DFT results

1. LaRh2Te2 (I4/mmm): r2SCAN meta-GGA volume 22.9 Å³ per atom
2. Zn$_2$Au$_4$Gd (I4/mmm, No. 139): r2SCAN meta-GGA volume 18.2 Å³ per atom
3. TaKF$_6$ (R$\bar{3}$, No. 148): r2SCAN meta-GGA volume 15.0 Å³ per atom
4. Cu$_7$O$_8$ (Immm, No. 71): r2SCAN meta-GGA volume 12.2 Å³ per atom
5. Ta$_3$NaO$_8$ (Ibam, No. 72): r2SCAN meta-GGA volume 11.0 Å³ per atom; vs measured: volume 11.05 Å³/atom (diffraction)
6. MnCoLi$_2$O$_4$ (P1, No. 1): r2SCAN+U volume 8.6 Å³ per atom
7. MoTa$_4$CN$_4$ (Amm2, No. 38): r2SCAN+rVV10 volume 10.6 Å³ per atom
8. MnKCl$_3$ (Imma, No. 74): r2SCAN+U volume 31.8 Å³ per atom
9. KBi2O3Cl (P6mm): r2SCAN+rVV10 volume 26.1 Å³ per atom
10. FeNbI6 (C2): r2SCAN+U volume 39.2 Å³ per atom
11. W$_{15}$V$_2$P$_3$ (Amm2, No. 38), without spin polarization: r2SCAN meta-GGA volume 15.2 Å³ per atom
12. Sr3Au8Sn3 (Immm): r2SCAN meta-GGA volume 23.7 Å³ per atom; vs measured: Sr3Au8Sn3 (Pnnm): volume 22.72 Å³/atom (273 K, diffraction)